{"formula": "Mg-Ag-In compound MgAg₄In₂", "sg": "P6₃/mmc", "xc": "DFT-r2SCAN", "mean atomic volume [Å^3/atom]": 20}
{"formula": "YRu2SiP", "sg": "I4mm", "xc": "DFT-r2SCAN", "mean atomic volume [Å^3/atom]": 16}
{"formula": "Sr-Pd-In compound Sr₂PdIn₈", "sg": "P4/mmm", "xc": "DFT-r2SCAN", "mean atomic volume [Å^3/atom]": 26}
{"formula": "Ca2PbCoCl8", "sg": "P2/m", "xc": "r2SCAN+U+rVV10", "mean atomic volume [Å^3/atom]": 26}
{"formula": "Ca₂Pt₃ZnSi₄ (calcium platinum zinc silicide)", "sg": "P4̄m2", "xc": "DFT-r2SCAN", "mean atomic volume [Å^3/atom]": 17}
{"formula": "π-Cr₃Ni₂N", "xc": "DFT-r2SCAN", "mean atomic volume [Å^3/atom]": 11}
{"formula": "Mn4(C2O4)(PO4)2·2H2O", "sg": "P21/c", "xc": "r2SCAN+U+rVV10", "mean atomic volume [Å^3/atom]": 11, "experimental value": "volume 11.57 Å³/atom (296 K, diffraction)"}
{"formula": "SrAl₃AmO₇ (strontium aluminum americium oxide)", "sg": "Cmm2", "xc": "DFT-r2SCAN", "mean atomic volume [Å^3/atom]": 13}